Calculated properties

| Compound | Space group | Case | experiment | Functional | Remark | Result |
|---|---|---|---|---|---|---|
| tetragonal rutile SnO2 | - | uniaxial [001] strain of +2% | - | PBEsol | - | lowest optical phonon at the zone centre (negative if imaginary) 108.3 cm⁻¹ |
| Hf3Cu | Pm-3m | - | - | PBEsol | - | volume 18.6 Å³ per atom |
| In2CS | P3m1 | - | - | PBEsol | without LO-TO splitting | top optical phonon 530 cm⁻¹ |
| MoIr | P-3m1 | - | MoIr (Pmma): volume 14.64 Å³/atom (diffraction) | r²SCAN | - | volume 15.1 Å³ per atom |